## NiCoSc10 (space group P-1, #2)
OFR2 results
density of electronic states g(E) within roughly 0.4 eV on either side of the Fermi level: 1.267 states/eV per atom

## Ni8PtCoMn2 (space group P2/m, #10), Al replacing Ni (site 2 of 5), x_Al = 12.5%
DFT (LDA) results
density of electronic states g(E) within roughly 0.4 eV on either side of the Fermi level: 1.305 states/eV per atom
electron spin polarization in an energy window around EF: -5.04 %
total spin magnetic moment of the cell: 10.23 μB
max. atomic spin moment ms: 3.086 μB

## PdRh4Mg5 (space group P4/mmm, #123)
DFT-PBEsol results
compression modulus: 124 GPa

## TiZr2Si2 (space group P4/mbm, #127), (100) surface, 6.8-Å-thick slab
GAM results
remark: doubtful: it includes the strain energy of another functional's geometry
surface energy σ: 2.79 J m⁻²

## Hg4PbSe5 (space group Imm2, #44), (100) surface, 4.4-Å-thick slab
HISS results
conduction band minimum below the vacuum level: 3.67 eV

## Hg3SnSe4 (space group I-42m, #121), (100) surface, 9.4-Å-thick slab
DFT-r2SCAN results
vacuum work function: 4.31 eV

## ordered In0.2Ga0.8As0.2Sb0.8 (space group R3m, #160)
DFT-PBEsol results
frequency of the lowest Γ-point optical mode (negative values denote imaginary frequencies): 28.28 1/cm

## GaIn2Zr3 (space group P4/mmm, #123)
HISS results
average volume per atom: 20.7 Å³/atom

## ZnO2 (space group Pa-3), (110) surface, 5.2 Å film
DFT-HSE06 results
calculated bandgap: 2.77 eV
experiment: ZnO2 (Pa-3): band gap 4.6 eV (nanostructure, optical absorption)

## TlCuBiCl6 (space group C2), (100) surface, 10.4 Å film
DFT-HSE06 results
max. atomic spin moment ms: 0.677 μB

## Zr3Pt2PdZn3 (space group P-62m), (10-10) surface, 18.6 Å film
SOGGA results
remark: doubtful: it includes the strain energy of another functional's geometry
surface energy σ: 2.25 J m⁻²

## scheelite WSrO4 (space group I4_1/a, #88), Se replacing W, substituted fraction x = 1/4
DFT-r2SCAN results
calculated widest band gap in the vicinity of the Fermi level: 4.918 eV
calculated energy gap between occupied and unoccupied states: 4.918 eV

## Bi3Sn2Au4 (space group C2/m, #12), (010) surface, 6.3-Å-thick slab
DFT-HSE06 results
remark: doubtful: it includes the strain energy of another functional's geometry
surface energy σ: 0.48 J m⁻²

## Cu2Au (space group I4_1/amd, #141)
DFT-HSE06 results
density of electronic states g(E) within roughly 0.4 eV on either side of the Fermi level: 0.212 states/eV per atom

## LaAgMoWO8 (space group I-4)
DFT-r2SCAN results
average volume per atom: 14.0 Å³/atom

## Pd12NbZrSb2 (space group I4/mmm, #139)
rev-vdW-DF2 results
remark: doubtful: it includes the strain energy of another functional's geometry
formation energy per atom: -0.44 eV per atom

## Cu12PdAg19 (space group R3m, #160)
DFT-PBEsol results
density of electronic states g(E) within roughly 0.4 eV on either side of the Fermi level: 0.277 states/eV per atom

## PtRu2W (space group P4/mmm, #123), neutral vacant Pt site, 32 atoms/cell
r2SCAN-L results
density of electronic states g(E) within roughly 0.4 eV on either side of the Fermi level: 0.669 states/eV per atom

## beta-As2Te3
HSE06+D3(BJ) results
calculated widest band gap in the vicinity of the Fermi level: 0.471 eV
calculated energy gap between occupied and unoccupied states: 0.471 eV
experiment: As2Te3 (monoclinic, C2/m): band gap 1.0 eV (0 K)

## Au2SnSb (space group R3m), (11-20) surface, 8.3 Å film
DFT-PBEsol results
vacuum work function: 4.30 eV

## Ta2Ni3Al (space group P63/mmc), (10-10) surface, 4.2 Å film
DFT (LDA) results
remark: doubtful: it includes the strain energy of another functional's geometry
surface energy σ: 3.24 J m⁻²

## Sc5Bi3SbTe (space group Cm)
DFT-r2SCAN results
density of electronic states g(E) within roughly 0.4 eV on either side of the Fermi level: 0.341 states/eV per atom
excess enthalpy over a mechanical mixture of I4/m Sc5Bi4Te and I4/m Sc5Sb4Te: 0.624 meV atom⁻¹

## W2Ta3 (space group I4/mmm, #139)
DFT-r2SCAN results
a-axis length: 3.242 angstrom
cell parameter along the c axis: 16.22 angstrom

## W3TaS7Se (space group Cm, #8), neutral W interstitial, 24 atoms/cell
HSE06+D3(BJ) results
remark: doubtful: the average over energy may be far from the value at the Fermi level itself, and can even change the other way
density of electronic states g(E) within roughly 0.4 eV on either side of the Fermi level: 0.070 states/eV per atom

## Y2S3 (space group Pnma), As substituting for S (5-fold site), 8.33% As
DFT-PBEsol results
remark: doubtful
total spin magnetic moment of the cell: 0.334 μB
max. atomic spin moment ms: 0.129 μB

## HfZrSSe3 (space group Cm)
PET-OMat-S+D3(BJ) (machine-learned potential) results
average volume per atom: 23.7 Å³/atom

## Co3Ca2O5 (space group Cmmm, #65)
DFT-PBEsol results
average volume per atom: 11.2 Å³/atom

## Bi3Te2Se2 (space group C2/m, #12), (110) surface, 4.2-Å-thick slab
DFT-HSE06 results
calculated bandgap: 0.00 eV

## CdPb2SeTe2 (space group P3m1, #156), (11-20) surface, 4.4-Å-thick slab
HISS results
ionisation energy: 5.57 eV

## Ru5Ta2As (space group Pbam, #55)
DFT-PBEsol results
density of electronic states g(E) within roughly 0.4 eV on either side of the Fermi level: 0.495 states/eV per atom

## BeMg2TeSeS (space group Cm)
DFT-HSE06 results
electron band mass: 0.27 mₑ

## beta′-MoO3 (space group P21/c), Lu substituting for Mo (site 1 of 2), 1 in 8
vdW-DF2 results
total spin magnetic moment of the cell: 3 μB
max. atomic spin moment ms: 0.768 μB